Computed values

IO7Sb5 (P2_1/c) | LDA | volume 17.6 Å³/atom; vs observed: volume = 19.20 Å³/atom (diffraction)
B2 IrY (Pm-3m) | LDA | net magnetic moment 0.00 μB/atom
antifluorite ORb2 | r2SCAN+D4 | formation energy -1.08 eV/atom; vs observed: formation enthalpy = -330 kJ/mol (antifluorite, 298 K)
LuSi (Cmcm) | PBE0 | volume 20.0 Å³/atom
corundum-type Ti2O3 (R-3c) | vdW-DF-cx | bulk modulus 229 GPa; vs observed: bulk modulus = 207.6 GPa (adiabatic)
chalcopyrite P2SiZn (I-42d) | rVV10 | isotropic shear modulus 54.1 GPa | isotropic Young's modulus 133 GPa | isotropic Poisson's ratio 0.232 | elastic constant C11 133 GPa | elastic constant C12 54.6 GPa | elastic constant C13 59.8 GPa
orthorhombic PdS2 | r2SCAN | volume 20.1 Å³/atom; vs observed: volume = 18.99 Å³/atom (diffraction)
PbFeO(BO3) (Pnma) | MS2, Reuss's bound, as under hydrostatic pressure | bulk modulus 73 GPa
fluorite O2U | revTPSS | formation energy -3.21 eV/atom; vs observed: formation enthalpy = -1085 kJ/mol (uraninite, 298.15 K, combustion calorimetry)
hcp Dy | revTPSS | longitudinal speed of sound 2.95 km/s | transverse speed of sound 1.73 km/s | Debye temperature 183 K; vs observed: longitudinal speed of sound = 2.96 km/s (298 K), transverse speed of sound = 1.733 km/s (293 K), Debye temperature = 186 K (low-temperature value)
Cu3SbSe3 (Pnma) | r2SCAN+D4 | computed least direct gap 0.90 eV
FeLa4S10Sb2 (Pbcm) | r2SCAN0 | volume 22.8 Å³/atom; vs observed: volume = 22.43 Å³/atom (293 K, diffraction)
PtHg2 (P4/mmm) | vdW-DF-cx | formation energy -0.05 eV/atom; vs observed: formation enthalpy = -44.4 kJ/mol, or -0.1534 eV/atom (quoted)
Na2Zn3(SeO3)4 (C2/c), on the r2SCAN structure | DD-r2SCANH with spin-orbit coupling | computed least direct gap 6.86 eV
wurtzite BeO (P6_3mc) | r2SCAN+D3 (remark: the highest polar mode's) | TO phonon at Γ 749 cm⁻¹; vs observed: zone-centre TO phonon = 723 cm⁻¹ (wurtzite (bromellite), E1)
zinc-blende InP | RPBE | computed least direct gap 0.42 eV; vs observed: band gap = 1.35 eV (sphalerite, at Γ)
phenakite (Be2O4Si) | rev-vdW-DF2 | computed least direct gap 5.83 eV; vs observed: band gap = 8.5 eV (single crystal, 300 K, estimate from VUV reflection and luminescence excitation spectra)
CdMoO6Te (P-42_1m) | optB88-vdW | lattice constant a 5.314 Å | lattice constant c 9.093 Å; vs observed: a = 5.286 Å (tetragonal)
Br2Zn (I4_1/acd) | RPBE (remark: it relaxed far from the starting structure) | lattice constant a 13.619 Å | lattice constant c 21.733 Å; vs observed: a = 11.389, c = 21.773 Å (diffraction)
monazite-type O4SeSr, r2SCAN-optimized structure | DD-RSH-CAM with spin-orbit coupling | computed band gap 8.65 eV
AlC3Nb4 MAX phase | PBE | formation energy -0.58 eV/atom
half-Heusler MnNiSb (F-43m), on the r2SCAN structure | HISS | computed band gap 0.00 eV; vs observed: band gap = 0 eV (C1_b half-Heusler, metallic, no gap)
bixbyite-type S3Tm2 | MS2 | lattice constant a 12.449 Å; vs observed: a = 12.449 Å (θ, Mn2O3 type)
ZnCo2O4 (Fd-3m) | revPBE+D3 | computed least direct gap 0.82 eV; vs observed: ZnCo2O4 (Fd-3m): band gap = 1.3 eV (film, x-ray photoemission and absorption with optical spectroscopy)
TlCuSe2 (I-42d) | rVV10 | computed band gap 0.00 eV
B2H4O4 (P2_1/c) | vdW-DF2 | lattice constant a 7.676 Å | lattice constant b 7.793 Å | lattice constant c 7.050 Å | cell angle β 116.10 degrees
9R-BaO3Ru (R-3m) | SCAN | net magnetic moment 0.13 μB/atom; vs observed: BaO3Ru (3C cubic perovskite, Pm-3m): saturation moment per atom = 0.16 μB
pyrite-type OsS2 (Pa-3) | revPBE+D3 | formation energy -0.56 eV/atom; vs observed: formation enthalpy = -146.02 kJ/mol (298 K)
hexagonal YAlO3 (P63/mmc) | vdW-DF-cx | lattice constant a 3.450 Å | lattice constant c 11.412 Å; vs observed: a = 3.68, c = 10.52 Å ((1,0)-type)
TiS3 (P21/m) | PBE0 (remark: without LO-TO splitting) | highest zone-center phonon frequency 595 cm-1; vs observed: highest zone-centre phonon = 559 cm⁻¹ (type B, Ag diatomic stretching mode, Raman scattering)
La2O7Ti2 (P2_1), r2SCAN+rVV10 optimized structure | r2SCAN | electronic permittivity 5.21
Ba3Gd2P4S16 (Pbcn) | RPBE | formation energy -1.14 eV/atom